Calculated properties

Compound  Space group  Case  observed  Functional  Result
NiCuAl2  P4/mmm  -  -  GGA-PBEsol  compression modulus 153 GPa
LiYS2  R-3m  using the LiYSe2 cell parameters  -  WC  theoretical VBM–CBM gap 2.16 eV
rock-salt SrS  Fm-3m  +3% biaxial strain in the (111) plane  unstrained SrS (Fm-3m): band gap 4.1 eV  HSE06@PBE  theoretical VBM–CBM gap 3.40 eV
B2 rhodium aluminide  -  -  -  LAK  density of states within about 0.4 eV of the Fermi energy 0.264 states/eV per atom
cristobalite-type boron arsenate  -  -  -  PET-OMAD-S (machine-learned potential)  lowest zone-centre optic mode frequency (negative when imaginary) 204.9 cm⁻¹; average lattice thermal conductivity at 300 K 44.23 W/(m K); lattice thermal conductivity κ⊥ (normal to c) at 300 K 46.97 W/(m K); κph ∥ c at 300 K 38.74 W/(m K); average κL at 300 K (isotopically pure) 44.37 W/(m K)
nickeline (NiAs)  P63/mmc  +2% biaxial strain in the (0001) plane  unstrained NiAs (P63/mmc): volume 14.07 Å³/atom (diffraction)  LDA  volume 13.8 Å^3/atom
2H-copper indium oxide  -  8 GPa  -  revTPSS  theoretical VBM–CBM gap 0.53 eV
Cu3Au-type PtCu3  -  -  -  GGA-PBE  volume 13.0 Å^3/atom